DFT results

r2SCAN gives LaPdInO4 [I4mm] a calculated band gap Eg of 0.00 eV.
MACE-MPA-0+D3(BJ) (machine-learned potential) predicts that Li2BiNbO6 [R-3] has an elastic stiffness constant C44 of 81.47 GPa, a Voigt-Reuss-Hill Poisson ratio ν_VRH of 0.269, a longitudinal wave velocity of the polycrystalline aggregate of 6.096 km s⁻¹, a transverse acoustic velocity vT in polycrystalline form of 3.428 km s⁻¹ and a Debye temperature (elastic) of 501.4 K.
r²SCAN+D3(BJ) gives AuCl (gold(I) chloride) [I4/mmm] an electronic DOS in a window of about ±0.2 eV centered on the Fermi energy of 0.299 states/eV per atom and a ⟨vF⟩ of 5.971 10⁵ m/s.
MACE-MPA-0 (machine-learned potential) predicts that AlNiCu [I4mm] has a modulus of rigidity (Hill average) of 37.60 GPa, a VRH Young's modulus of 103.8 GPa, an elastic stiffness constant C11 of 149.1 GPa, an elastic stiffness constant C12 of 147.1 GPa, an elastic stiffness constant C13 of 128.9 GPa and an elastic stiffness constant C33 of 203.2 GPa.
As measured, unstrained CuInS2 (I-42d) has a volume of 21.22 Å³/atom (diffraction). PBE predicts that CuAu-ordered copper indium sulfide [P-4m2] (+2% uniaxial strain along [100]) has a V/N of 21.9 A^3/atom.
PBEsol predicts that Ba2ZrTiO6 [Fm-3m] (started as R3m) has a ΔE (vs. Fm-3m phase) of 0.02 meV/atom.
PBEsol gives TiVC [P3m1] an E_f of -0.56 eV atom⁻¹.
MACE-MPA-0 (machine-learned potential) predicts that Mn3Pd2Ni2 [R3m] (remark: not the ground state) has a bulk modulus K of 143 GPa.
r2SCAN gives AgCuCr2Se4 [Cm] a maximum spin magnetic moment on a single atom of 3.108 μB.
PET-OMat-S (machine-learned potential) gives RuFeSi4 [P4/mmm] a V/N of 14.0 A^3/atom.
PBE+D3(BJ) predicts that Mo3ReS5Se3 [P3m1] (+0.8% biaxial strain in the (0001) plane) has a maximum spin magnetic moment on a single atom of 0.338 μB, a strain energy per atom of 1.459 meV/atom and an avg. in-plane stress (+ = tension) of 1.581 GPa.
GFN1-xTB (tight binding) gives Ga4PAs3 [Amm2] (on the lattice of In4PAs3) a bulk modulus K of 26 GPa.
As measured, LuTaO4 (M'-type fergusonite, P2/a, P2/c) has an electronic permittivity of 4.18 (ceramic, 300 K, infrared reflectivity fit). PBE predicts that LuTaO4 [I-4m2] has a frequency of the lowest Γ-point optical mode (negative values denote imaginary frequencies) of 30.96 1/cm, a mean electronic dielectric constant ε∞ of 4.407, a long-wavelength refractive index n∞ averaged over polarisation directions of 2.099 and a signed birefringence (nε − nω) of -0.111.
PET-OMAD-S (machine-learned potential) gives SnC7 [P-43m] an E_f of 1.28 eV atom⁻¹.
LDA (VWN) gives Cu2GaAl2 [P3m1] (at 4 GPa) an electronic DOS in a window of about ±0.2 eV centered on the Fermi energy of 0.292 states/eV per atom.
SevenNet-0 (machine-learned potential) predicts that CoNiGe2 [Pmc21] has a V/N of 13.3 A^3/atom.
PBE+U gives EuPtCu12 [Fm-3c] a maximum spin magnetic moment on a single atom of 6.710 μB.
In experiments on CsO4Cl (F-43m), the volume is 21.01 Å³/atom (diffraction). PBE predicts that cubic CsO4Cl has a V/N of 22.0 A^3/atom.
RPBE gives Pb5S3Se2 [R-3m] (+3% biaxial strain in the (0001) plane) a V/N of 30.0 A^3/atom.
Measurements on NiMnSb (C1_b half-Heusler, F-43m) find a saturation moment per atom of 1.33 μB. SCAN gives NiMnSb [I-4m2] (remark: not the ground state) a net magnetization of 0.00 μB/atom.
When unstrained Au2Na (Fd-3m) is measured, the volume is 20.16 Å³/atom (diffraction). PBE predicts that C15 Au2Na (-0.75% uniaxial strain along [110]) has a V/N of 20.8 A^3/atom.
PBEsol0 predicts that Pb2ZrTiO6 (PZT 50/50) [Pmm2] (-3% uniaxial strain along [010]) has a calculated band gap Eg of 4.01 eV.
r²SCAN+rVV10 predicts that La2Ag2Zr3O10 [I4/mmm] has a calculated band gap Eg of 1.92 eV.
MACE-MPA-0 (machine-learned potential) gives LaAgOTe [P3m1] (remark: without LO-TO splitting) a highest optical phonon frequency at Γ of 323 1/cm.
LDA gives YNbO4 (yttrium niobate) [Cmmm] an electron effective mass of 0.87 m_e.
PBEsol gives Cu2InGaSe4 [I-4] (+3% shear strain between [001] and [100]) a calculated band gap Eg of 0.00 eV.
LDA predicts that a sheet of GeBi2Te4 (remark: doubtful) has an electron affinity (EA) of 4.43 eV.
PBE predicts that Mo3Fe3Ge2 [Pmmm] has an E_f of 0.05 eV atom⁻¹.
MACE-MPA-0+D3(BJ) (machine-learned potential) predicts that InAlO3 [R-3] (remark: without LO-TO splitting) has a highest optical phonon frequency at Γ of 672 1/cm.
HSE06 gives a 2D form of MnF2 (manganese(II) fluoride) a net magnetization of 1.67 μB/atom.
r2SCAN predicts that CaCuP [P63/mmc] (-0.5% biaxial strain in the (0001) plane) has a V/N of 18.3 A^3/atom.
PBE gives ScBi2FeO6 [R3] (-1.5% uniaxial strain along [0001]) (remark: not the ground state) a net magnetization of 0.50 μB/atom.